r2SCAN run on Zn4SiN4 (P31m) finished: calculated smallest direct gap = 0.63 eV
r2SCAN run on NaTaWN4 (P21/m) finished: crystal density = 7.86 g/cm³, energy above the convex hull of competing phases = 34 meV per atom, cohesion energy = 5.97 eV atom⁻¹
HSE06 run on dysprosium vanadate (Pbcn, no. 60) (remark: 4f levels left out) finished: calculated smallest direct gap = 4.44 eV; vs measured: DyVO4 (I41/amd): optical gap = 3.72 eV (roughly, at an unstated temperature, by diffuse reflectance, on a polycrystal)
r2SCAN run on HfNi3 (P63/mmc, no. 194) finished: excess of the DOS just below EF over the DOS just above EF = -55 %, lesser of the two DOS values on either side of the Fermi level = 0.11 per eV per atom